Compound, Space group, System, Method, Remark, Result, experiment
Mg₁₁MnB₄N₁₂, "I4/mmm, tetragonal", intermediate pair configuration, HSE, -, calculated max. energy gap near EF 1.374 eV; calculated highest occupied to lowest unoccupied eigenvalue gap 1.374 eV; total spin moment ms of the cell 10 Bohr magnetons; maximum atom-resolved spin moment 4.104 Bohr magnetons; pair association energy (negative favors association) 0.092 eV, -
Zn₂HfO₄, "Imma, orthorhombic", -, HSE, -, calculated max. energy gap near EF 3.927 eV; calculated highest occupied to lowest unoccupied eigenvalue gap 3.927 eV, -
chalcopyrite CuBSe₂, "I4̄2d, tetragonal", "Hg incorporated on the B sublattice (Hg_B), on 1 of 8 sublattice sites", HSE, -, calculated max. energy gap near EF 2.524 eV; calculated highest occupied to lowest unoccupied eigenvalue gap 0.000 eV, -
Ga2Te5, I4/m, -, DFT-LDA, -, calculated max. energy gap near EF 0.917 eV; calculated highest occupied to lowest unoccupied eigenvalue gap 0.917 eV, "Ga2Te5 (I4/m): smallest direct gap 1.36 eV (film, optical absorption corrected for scattering)"
MgHfN₂, "I4₁/amd, tetragonal", "Zn incorporated on the Mg sublattice (Zn_Mg), on 1 of 8 sublattice sites", HSE, -, calculated max. energy gap near EF 1.917 eV; calculated highest occupied to lowest unoccupied eigenvalue gap 1.917 eV, -
Na₅CuO₂S, "P4/mmm, tetragonal", "Mg incorporated on the Cu sublattice (Mg_Cu), on 1 of 4 sublattice sites", vdW-DF2, -, calculated max. energy gap near EF 0.951 eV; calculated highest occupied to lowest unoccupied eigenvalue gap 0.000 eV, -
La₂FeAlO₆, "I4/m, tetragonal", "Ru incorporated on the Fe sublattice (Ru_Fe), on 1 of 4 sublattice sites", r²SCAN, not the ground state, calculated max. energy gap near EF 0.373 eV; calculated highest occupied to lowest unoccupied eigenvalue gap 0.000 eV, -
SrAlSiN₃, "P2₁, monoclinic", "neutral Al antisite on the Sr site (Al_Sr), 48-atom supercell", r²SCAN, -, calculated max. energy gap near EF 1.501 eV; calculated highest occupied to lowest unoccupied eigenvalue gap 1.501 eV, -